First-principles data

## tetragonal Ag<sub>2</sub>In<sub>2</sub>SbF (P4mm, No. 99), pressure: 10 GPa
r2SCAN meta-GGA results
electronic density of states near the Fermi level (within about 0.2 eV): 0.229 states/eV per atom

## hexagonal AlS (P6<sub>3</sub>mc, No. 186), at the lattice parameters of GaS
r2SCAN+D3(BJ)-ATM results
lowest Γ-point phonon frequency excluding acoustic modes (imaginary reported as negative): 20.25 1/cm
⟨ε<sub>∞</sub>⟩: 5.391
isotropically averaged refractive index n(λ → ∞): 2.322
n<sub>e</sub> − n<sub>o</sub>: -0.297

## orthorhombic TiSnS<sub>4</sub> (Imma, No. 74), biaxially strained by -1.5% in the (001) plane
DFT (PBE) results
unit-cell edge length a: 6.876 Å
b: 7.324 Å
length of lattice vector c: 10.52 Å
mass density: 3.696 g/cm^3
nearest-neighbor distance averaged over all atoms: 2.476 Å
shortest center-to-vertex distance in the Sn coordination polyhedron: 2.556 Å

## cubic CuZnO<sub>2</sub> (F-43m, No. 216)
revPBE results
atomic volume: 12.3 A^3/atom

## Cs2AuMnCl6 (P-3m1), at 8 GPa
LAK results
electronic density of states near the Fermi level (within about 0.2 eV): 0.276 states/eV per atom
near-E<sub>F</sub> spin polarization: 96.90 %
largest local magnetic moment (spin contribution): 4.221 μ_B

## CrAlB3 (Cm), -1% biaxial strain in the (001) plane
SCAN results
remark: doubtful
electronic density of states near the Fermi level (within about 0.2 eV): 0.142 states/eV per atom

## monoclinic ordered Hf<sub>0.5</sub>Ti<sub>0.5</sub>RuO<sub>4</sub> (P2/m, No. 10), under uniaxial strain of +2.4% in the [100] direction
PET-OMAD-S (machine-learned potential) results
E(ε) − E(0): 1.937 meV/atom
σ (uniaxial, tension positive): 2.429 GPa

## orthorhombic Mg<sub>4</sub>Zn<sub>3</sub>O<sub>7</sub> (Imm2, No. 44), biaxially strained by +2% in the (010) plane
DFT (PBE) results
longest O–neighbour distance in the first coordination sphere: 2.232 Å
out-of-plane strain ε<sub>⊥</sub> for the (010) orientation: -1.717 %

## cubic LiF (Fm-3m, No. 225)
DFT (PBEsol) results
⟨ε<sub>∞</sub>⟩: 2.089
isotropically averaged refractive index n(λ → ∞): 1.445
n<sub>e</sub> − n<sub>o</sub>: 0.000
experiment: electronic permittivity = 1.9 (from n squared), refractive index = 1.392 (at 632.8 nm)

## wurtzite InP (P6<sub>3</sub>mc, No. 186)
BLYP results
C<sub>44</sub>: 24.39 GPa
VRH Poisson's ratio: 0.246
empirically estimated Vickers hardness: 4.443 GPa
longitudinal wave speed c<sub>L</sub> in a polycrystal: 4.498 km s⁻¹
transverse acoustic velocity v<sub>T</sub> in polycrystalline form: 2.610 km s⁻¹
Θ<sub>D</sub> (elastic): 283.9 K
experiment: InP (F-43m): Poisson's ratio = 0.292 (isotropic average of measured elastic constants), longitudinal speed of sound = 5.13 km/s, Debye temperature = 425 K; InP (cubic, F-43m): Knoop hardness = 535 kgf/mm² (298 K); InP (zincblende, F-43m): transverse speed of sound = 3.1 km/s (300 K)

## stishovite (SiO2) (P42/mnm), +3% uniaxial strain along [110]
DFT (PBEsol) results
remark: without LO-TO splitting
top zone-centre optical mode: 901 1/cm
experiment: unstrained SiO2 (rutile (stishovite), P42/mnm): highest zone-centre phonon = 967 cm⁻¹ (Raman scattering)

## orthorhombic TaW<sub>3</sub>S<sub>8</sub> (Pmm2, No. 25), biaxially strained by -2% in the (010) plane
rev-vdW-DF2 results
atomic volume: 17.6 A^3/atom